Computed values

N12 predicts that a La-for-Zr substitution (La(Zr)) in cubic Ba₂ZrTiO₆ [Fm3̄m, cubic] (1-in-4 replacement) has a largest atomic spin magnetic moment of 0.092 μB.
r2SCAN meta-GGA predicts that Cu2MnSiSe4 [Pmn21] has a largest atomic spin magnetic moment of 4.407 μB.
DFT (PBEsol) predicts that tetragonal IrCo₅Ni (100) [I4mm, tetragonal] (5.1 Å thick layer) (remark: doubtful: the cells may differ in a second way, such as a distortion that only some of them made, so their differences needn't come from the stated change) has a largest atomic spin magnetic moment of 1.904 μB.
mBEEF predicts that MgVO3 [Cmcm] has a largest atomic spin magnetic moment of 1.085 μB.
HLE16 predicts that pyrochlore Nd₂Sn₂O₇ has a largest atomic spin magnetic moment of 3.205 μB. In the lab, it shows an ordered moment of 1.708 μB (pyrochlore, powder, for Nd, 0.06 K, quoted from earlier experiment).
HSE06 hybrid DFT gives trigonal LaIr₂O₆ [P3̄1m, trigonal] a largest atomic spin magnetic moment of 0.867 μB.
r2SCAN meta-GGA gives the (001) surface of NiWO4 [P21/c] (7.5 Å film) a largest atomic spin magnetic moment of 1.662 μB.
r2SCAN+D3(BJ)-ATM predicts that a Rh-for-Ge substitution (Rh(Ge)) in tetragonal GeO₂ (1-in-8 replacement) (remark: doubtful: differences from other cells or methods may come from unequal k-meshes, smearings or other settings) has a largest atomic spin magnetic moment of 0.554 μB.
r2SCAN+D3(BJ) gives HgB24P10As10Sb5 [C2] (remark: doubtful: the moment doesn't fit the electron count, so bands are partly filled on this k-mesh) a largest atomic spin magnetic moment of 0.069 μB.
r2SCAN+rVV10 predicts that a sheet of TlCrO2Cl2 [Pmm2] (1 layer) has a largest atomic spin magnetic moment of 2.628 μB.
DFT-LDA predicts that orthorhombic K₂CrOF₅ [Cmcm, orthorhombic] has a largest atomic spin magnetic moment of 1.120 μB.
HSE06 hybrid DFT gives monoclinic Ca₂Cr₃O₈ [C2/m, monoclinic] a largest atomic spin magnetic moment of 1.832 μB.
HSE06 hybrid DFT gives cubic Na₂MnH₆ [Fm3̄m, cubic] a largest atomic spin magnetic moment of 2.342 μB.
DFT (PBEsol) predicts that monoclinic CaMo₂O₆ [C2/m, monoclinic] has a largest atomic spin magnetic moment of 0.391 μB.
r2SCAN+rVV10 gives tetragonal Ba₂FeGe₂O₇ [P4̄2₁m, tetragonal] a largest atomic spin magnetic moment of 3.448 μB.
HSE06 hybrid DFT gives Cr2TeO6 [P42/mnm] a largest atomic spin magnetic moment of 2.603 μB. As measured, Cr2TeO6 (P42/mnm) has an ordered moment of 2.45 μB (powder, for Cr, 4.2 K, neutron diffraction).
HISS predicts that orthorhombic CoPd₃Ni₃ [Imm2, orthorhombic] has a largest atomic spin magnetic moment of 2.431 μB.
mBEEF gives rhombohedral NaLiMgCoF₆ [R3, rhombohedral] (remark: doubtful: the cell isn't fully relaxed) a largest atomic spin magnetic moment of 2.754 μB.
r2SCAN meta-GGA predicts that a neutral V-on-Ac antisite in AcZn2VN4 [I-42m] (32-atom cell) (remark: doubtful) has a largest atomic spin magnetic moment of 1.452 μB.
r2SCAN meta-GGA gives a neutral P vacancy (V(P)) (site 2 of 5) in orthorhombic Al₈P₇As [Amm2, orthorhombic] (32-atom host supercell) a largest atomic spin magnetic moment of 0.080 μB.
rVV10 predicts that In15NiSe16 [P3m1] (remark: doubtful: the moment doesn't fit the electron count, so bands are partly filled on this k-mesh) has a largest atomic spin magnetic moment of 0.741 μB.
HISS predicts that the (11-20) surface of Co2BiO6 [P-31m] (9.7 Å film) has a largest atomic spin magnetic moment of 1.233 μB.
r2SCAN meta-GGA gives monoclinic Na₂ScCrO₄ [P2/m, monoclinic] a largest atomic spin magnetic moment of 2.604 μB.
HISS gives a slab cut parallel to the (001) plane of FeCoNi (roughly 11 angstroms thick, using the ordered phase's crystallographic axes, outermost iron atoms replaced by manganese) a largest atomic spin magnetic moment of 4.281 μB.
SCAN+rVV10 predicts that hexagonal MnSe (101̄0) [P6₃mc, hexagonal] (7.2 Å thick layer) (remark: not the ground state) has a largest atomic spin magnetic moment of 4.505 μB.
BEEF-vdW predicts that a sheet of CrGe2F6 [P-1] (2 layers) has a largest atomic spin magnetic moment of 3.737 μB.
HISS predicts that monoclinic Fe₂Pd₅ (001) [C2/c, monoclinic] (3.5 Å thick layer) (remark: doubtful: the result may have an error that comes from the set-up or the analysis) has a largest atomic spin magnetic moment of 3.583 μB.
r2SCAN+rVV10 predicts that double perovskite Ca₂FeOsO₆ (010) (11.0 Å thick layer) has a largest atomic spin magnetic moment of 3.949 μB.
r2SCAN meta-GGA gives triclinic Na₂SVO₄F₃ [P1̄, triclinic] a largest atomic spin magnetic moment of 1.629 μB.
HSE06 hybrid DFT gives monoclinic SrCuNiF₆ (100) [C2, monoclinic] (8.1 Å thick layer) a largest atomic spin magnetic moment of 1.789 μB.
HSE06 hybrid DFT gives Sr2UCu2S5 [C2/m] a largest atomic spin magnetic moment of 2.051 μB.
HSE06 hybrid DFT gives a slab cut parallel to the (010) plane of RbCo₃O₆ (roughly 13 angstroms thick, using the ordered phase's crystallographic axes, outermost cobalt atoms replaced by iridium) a largest atomic spin magnetic moment of 1.078 μB.